Computed values

Ta₄AlC₃ (space group P6₃/mmc) was studied in revPBE+D3, where its isotropic shear modulus equals 166 GPa, its isotropic Young's modulus equals 410 GPa, its isotropic Poisson's ratio equals 0.232, its elastic constant C11 equals 470 GPa, its elastic constant C12 equals 162 GPa and its elastic constant C13 equals 159 GPa. In experiments on it, the shear modulus is 132 GPa (β, 413 MAX phase), the Young's modulus is 324 GPa (β, 413 MAX phase) and the Poisson's ratio is 0.23 (β).

Within vdW-DF3-opt2, covellite CuS is found to have a volume of 16.9 Å³/atom. Measurements on it find a volume of 16.82 Å³/atom (55 K, diffraction).

orthorhombic GdScO₃ (on the r2SCAN structure) was studied in HSE06, where its calculated least direct gap equals 6.18 eV.

InBr (space group Cmcm) (on the r2SCAN+rVV10 structure) was studied in r²SCAN+rVV10 with independent particles and HSE06's gap (remark: at long wavelengths), where its refractive index equals 2.72 and its birefringence equals 0.316.